Calculated properties

AgV2O6 (No. 2), under an applied pressure of 6 GPa | PBEsol | average volume per atom 10.8 A^3/atom
CuNi (No. 156), under an applied pressure of 2 GPa | WC | theoretical band gap Eg 0.00 eV
antiperovskite SnCa3O (No. 221) | OFR2 | average volume per atom 21.9 A^3/atom [expt.: volume 22.59 Å³/atom (diffraction)]
TlSe-type In0.5Ga0.5Se (No. 140), under an applied pressure of 0.5 GPa | r2SCAN | theoretical band gap Eg 0.00 eV
ZnYbSbF (No. 129) | SevenNet-0 (machine-learned potential) (remark: doubtful: it relaxed to a cell whose proportions differ from the given one's by over 8%) | lowest q = 0 optical phonon frequency ν_opt (minus sign if imaginary) 17.18 cm-1
Ti4FeRh (P4/mmm), -1.5% uniaxial strain along [110] | PBEsol | average volume per atom 14.2 A^3/atom
NiVSi (No. 62), -1.2% [001] uniaxial strain | PBEsol+DMFT | theoretical band gap Eg 0.00 eV
TiSc4Te3 (No. 221) | MACE-MPA-0 (machine-learned potential) (remark: without LO-TO splitting) | highest-frequency Γ mode without LO–TO splitting 217 cm-1
Ga2AlIn3N3Sb3 (No. 157) | PBEsol (remark: without LO-TO splitting) | highest-frequency Γ mode without LO–TO splitting 682 cm-1
AlV2C MAX phase (No. 194) | PBEsol (remark: doubtful: the average over energy may be far from the value at the Fermi level itself, and can even change the other way) | average DOS within approximately ±0.2 eV of the Fermi level 0.548 states/eV per atom
NbRuCoPt (Pmmm), +3% biaxial strain in the (001) plane | BEEF-vdW | average DOS within approximately ±0.2 eV of the Fermi level 0.975 states/eV per atom | average electron speed at the Fermi level 3.010 10⁵ m/s | E_strained − E_unstrained 30.45 meV per atom | mean biaxial stress (tension positive) 10.55 GPa
GaHg2RbTe4 (No. 23) | rSCAN | directional harmonic mean hole mass ⟨1/mh*⟩⁻¹ 1.029 mₑ
In2Zr3 (No. 166) | PBEsol | average DOS within approximately ±0.2 eV of the Fermi level 1.026 states/eV per atom
Ga7N2As3Sb2 (No. 160), under an applied pressure of 1 GPa | PBEsol | average volume per atom 20.5 A^3/atom
27H-SiC, +0.5% [11-20] uniaxial strain | HSE06 | average volume per atom 10.3 A^3/atom [expt.: unstrained SiC (R3m): volume 10.33 Å³/atom (diffraction)]
Pt4RhFe (No. 38) | mBEEF (remark: doubtful: it includes the strain energy of another functional's geometry) | enthalpy of formation -0.14 eV atom⁻¹
Co2RuMgC (No. 123), -3% biaxial strain parallel to (001) | r2SCAN (remark: doubtful) | average volume per atom 11.0 A^3/atom
alpha-TeO2 (No. 92), +3% biaxial strain parallel to (001) | PBEsol (remark: doubtful: two programs disagree under PBEsol) | index of refraction at 193 nm 1.976 | k (193 nm) 1.588 [expt.: unstrained TeO2 (P41212): refractive index 2.26 (at 633 nm)]
Ti5C4 (I4/m) | TM (remark: doubtful: it includes the strain energy of another functional's geometry) | enthalpy of formation -0.91 eV atom⁻¹
Ni7W (No. 187) | LDA | theoretical band gap Eg 0.00 eV
MnNb8 (No. 139) | PET-OMat-S (machine-learned potential) | VRH shear modulus G 21.49 GPa | E_Hill 61.97 GPa | single-crystal elastic constant C11 246.8 GPa | single-crystal elastic constant C12 135.8 GPa | single-crystal elastic constant C13 142.0 GPa | single-crystal elastic constant C33 265.4 GPa
PtTiSn2Se8 (No. 10), under an applied pressure of 2 GPa | HSE06 | theoretical band gap Eg 0.00 eV
BaTa2S6 (C2/m), +1% biaxial strain in the (100) plane | PBEsol | average volume per atom 26.6 A^3/atom
In5Fe (No. 140) | LDA (remark: doubtful: it includes the strain energy of another functional's geometry) | enthalpy of formation 0.13 eV atom⁻¹
Al7CoTa2Ti2 (No. 44) | PET-OMat-S (machine-learned potential) | average volume per atom 15.5 A^3/atom
Co3RuGeSi3 (No. 146), -3% biaxial strain parallel to (0001) | AM05 | average DOS within approximately ±0.2 eV of the Fermi level 0.719 states/eV per atom
1T-ZrTe2 (P-3m1), +0.8% uniaxial strain along [1-100] | rSCAN | average DOS within approximately ±0.2 eV of the Fermi level 0.231 states/eV per atom | average electron speed at the Fermi level 3.863 10⁵ m/s
C3H20N4S10 (No. 42), under an applied pressure of 1 GPa | PBEsol+D3 | theoretical band gap Eg 1.60 eV
SnGa4Sb2Te (No. 8) | PET-MAD-S 1.6 (machine-learned potential) | bulk modulus B 41 GPa
MnP-type PdSi (Pnma) | rSCAN | theoretical band gap Eg 0.00 eV [expt.: band gap 0 eV (B31, a metal, no gap)]
ordered VMoSe0.5Te3.5 (No. 156), at the lattice parameters of W2Mo2SeTe7 | HSE06 | magnetic moment per atom 0.17 μB/atom
ordered Mg0.1Zn0.3Cd0.6S0.2Te0.8 (No. 1) | PBEsol | directional harmonic mean hole mass ⟨1/mh*⟩⁻¹ 0.420 mₑ